DFT results

crystal  symmetry  system  method  result  experimental value
Hf4InPC2  P-6m2, no. 187  -  TM  N(E) within ~0.2 eV of EF 0.382 states/eV per atom  -
Ga3NPAs  P3m1, no. 156  at a pressure of 15 GPa  PBEsol  N(E) within ~0.2 eV of EF 0.082 states/eV per atom; intraband plasma frequency ωp (isotropic average) 1.797 eV; in-plane Drude plasma frequency 1.977 eV; direction-averaged ρλ 79.23 10⁻¹⁶ Ω m²; basal-plane resistivity scaling figure of merit (ρ0λ) 66.59 10⁻¹⁶ Ω m²  -
body-centered tetragonal indium  -  +1% strain applied along the [001] axis  PBEsol+D3(BJ)  N(E) within ~0.2 eV of EF 0.413 states/eV per atom; mean Fermi speed 15.92 10⁵ m/s; intraband plasma frequency ωp (isotropic average) 10.93 eV; in-plane Drude plasma frequency 10.76 eV; free-carrier plasma energy in the c direction 11.28 eV; direction-averaged ρλ 6.951 10⁻¹⁶ Ω m²  unstrained In (I4/mmm): plasma energy 10.9 eV (unrestricted Drude plus two-Lorentz fit)
Rh2CoNi  C2/m, no. 12  -  LDA  N(E) within ~0.2 eV of EF 1.617 states/eV per atom; mean Fermi speed 3.012 10⁵ m/s; degree of spin polarisation around EF -10.34 %; maximum atom-resolved spin moment 1.675 μ_B  -